{"compound": "Ge1 O4 Sn1", "space_group": "#65", "system": "(010) slab, 13.3 Å thick film", "method": "GGA-PBE", "ionization potential [eV]": 7.43}
{"compound": "Ga5As3Sb2", "space_group": "Cm", "system": "(010) surface, 8.4 Å film", "method": "GGA-PBE", "ionization potential [eV]": 4.79}
{"compound": "lonsdaleite germanium", "system": "(10-10) slab, 6.9 Å thick hydrogen-passivated film", "method": "WC", "ionization potential [eV]": 4.41}
{"compound": "Bi1 Na6 Sb1", "space_group": "#187", "system": "(11-20) slab, 5.4 Å thick film", "method": "GGA-PBEsol", "ionization potential [eV]": 2.92}
{"compound": "Al1 In1 N2", "space_group": "#8", "system": "(010) slab, 8.3 Å thick film", "method": "BLYP+D3", "ionization potential [eV]": 4.93}
{"compound": "ZrS2", "space_group": "P21/c", "system": "(010) surface, 6.3 Å film", "method": "vdW-DF-cx", "ionization potential [eV]": 4.20, "measured": "ZrS2 (P-3m1): ionisation energy 6.9 eV (single crystal, (001) face, photoemission threshold)"}
{"compound": "N5 Sc4 Y1", "space_group": "#139", "system": "(110) slab, 6.9 Å thick film", "method": "PW91", "ionization potential [eV]": 3.01}
{"compound": "Al2 As1 P1", "space_group": "#160", "system": "(11-20) slab, 7.9 Å thick film", "method": "r²SCAN", "ionization potential [eV]": 5.85}
{"compound": "α-mercury(I) molybdate", "system": "atomically thin sheet, number of layers: 2", "method": "rev-vdW-DF2", "ionization potential [eV]": 7.09}
{"compound": "w-aluminium nitride", "system": "(10-10) slab, 5.4 Å thick film", "method": "PBEsol+D3(BJ)", "ionization potential [eV]": 5.76, "measured": "AlN (P63mc): ionisation energy 9.5 eV (air-exposed epitaxial film, unchanged after sputter and anneal, synchrotron ARUPS)"}
{"compound": "Ge4 Si1", "space_group": "#12", "system": "(100) slab, 11.4 Å thick hydrogen-passivated film", "method": "HSEsol", "remark": "doubtful: the cell's symmetry or starting geometry may have kept it from a lower structure", "ionization potential [eV]": 5.01}
{"compound": "Al1 Ga1 N3 Sc1", "space_group": "#107", "system": "(110) slab, 6.5 Å thick film", "method": "GGA-PBE", "ionization potential [eV]": 4.11}